With PBE, we obtain for ScNi5 in P6/mmm (-1.6% uniaxial strain along [0001]) a density of states within about 0.2 eV of the Fermi level of 0.984 states/eV per atom, a spin polarisation near the Fermi level of -27.04 %, a largest spin moment on one atom of 0.398 μB, an energy relative to the unstrained cell of 3.143 meV/atom and a uniaxial stress, positive in tension of -4.641 GPa.
With PBE, we obtain for LiInB2C2 in P-3m1 a density of states within about 0.2 eV of the Fermi level of 0.188 states/eV per atom.
Measurements on unstrained LaCo5 (P6/mmm) find an ordered moment of 1.6 μB (for Co, 293 K, time-of-flight neutron powder diffraction). Calculations on CaCu5-type LaCo5 (uniaxial [1-100] strain of +1%) with rVV10 yield a density of states within about 0.2 eV of the Fermi level of 1.619 states/eV per atom, a spin polarisation near the Fermi level of -78.13 % and a largest spin moment on one atom of 1.440 μB.
With PBE, we obtain for Ta2VMoP4 in Pm (+2% uniaxial strain along [010], other dimensions held) a density of states within about 0.2 eV of the Fermi level of 0.407 states/eV per atom, an energy relative to the unstrained cell of 4.409 meV/atom and a uniaxial stress, positive in tension of 4.568 GPa.
Calculations on Pt2In3 in P-3m1 with LDA yield a density of states within about 0.2 eV of the Fermi level of 0.269 states/eV per atom.
Calculations on CoCuIn in P3m1 (+1% biaxial strain parallel to (0001), zero out-of-plane strain) with LDA yield a density of states within about 0.2 eV of the Fermi level of 0.752 states/eV per atom, an energy relative to the unstrained cell of 3.093 meV/atom and a mean in-plane stress, positive in tension of 3.863 GPa.
With PBE, we obtain for ordered NiGe0.5Si0.5 in Pmc2_1 (biaxially strained by +1% in the (010) plane) a density of states within about 0.2 eV of the Fermi level of 0.270 states/eV per atom, an energy relative to the unstrained cell of 2.008 meV/atom and a mean in-plane stress, positive in tension of 2.519 GPa.
In the lab, VPt3 (phase not stated) shows an ordered moment of 1 μB (for V, 1.7 K, atomically ordered). Calculations on VPt3 in Pm-3m with SCAN yield a density of states within about 0.2 eV of the Fermi level of 0.812 states/eV per atom, a mean Fermi velocity of 3.496 10⁵ m/s, a spin polarisation near the Fermi level of 49.15 % and a largest spin moment on one atom of 1.653 μB.
With PBE, we obtain for MnPtTe2 in P-3m1 a density of states within about 0.2 eV of the Fermi level of 0.589 states/eV per atom, a mean Fermi velocity of 5.584 10⁵ m/s, a spin polarisation near the Fermi level of -9.02 % and a largest spin moment on one atom of 3.690 μB.
In experiments on Nb (bcc, Im-3m) at ambient pressure, the melting point is 2468 °C, or 2741 K (polycrystal, reactor grade, unalloyed). Calculations on Nb in Im-3m (at 4 GPa) with PBEsol yield a density of states within about 0.2 eV of the Fermi level of 1.442 states/eV per atom, a mean Fermi velocity of 5.865 10⁵ m/s and a melting point of 2826 K.
With PBE, we obtain for TiCrSb2 in P-3m1 (remark: doubtful) a density of states within about 0.2 eV of the Fermi level of 0.501 states/eV per atom and a spin polarisation near the Fermi level of -11.85 %.
With SCAN, we obtain for WAg in R-3m a density of states within about 0.2 eV of the Fermi level of 0.626 states/eV per atom and a mean Fermi velocity of 6.276 10⁵ m/s.
With PBE, we obtain for Ti4ZnPbC2 in P-6m2 (uniaxial [11-20] strain of -1%) (remark: doubtful: the average over energy may be far from the value at the Fermi level itself, and can even change the other way) a density of states within about 0.2 eV of the Fermi level of 0.481 states/eV per atom.
Calculations on TiWRu2 in P4/mmm (+3% biaxial strain parallel to (001), zero out-of-plane strain) with PBE yield a density of states within about 0.2 eV of the Fermi level of 0.792 states/eV per atom and a mean Fermi velocity of 3.906 10⁵ m/s.
Calculations on WVO4 in Cmmm (biaxially strained by +1% in the (010) plane) with PBE yield a density of states within about 0.2 eV of the Fermi level of 0.442 states/eV per atom, a spin polarisation near the Fermi level of 66.32 %, a largest spin moment on one atom of 1.717 μB, an energy relative to the unstrained cell of 3.406 meV/atom and a mean in-plane stress, positive in tension of 5.256 GPa.
Calculations on Pt4GeSi3 in Pm (-1% uniaxial strain along [100]) with LDA yield a density of states within about 0.2 eV of the Fermi level of 0.232 states/eV per atom, an energy relative to the unstrained cell of 0.790 meV/atom and a uniaxial stress, positive in tension of -1.701 GPa.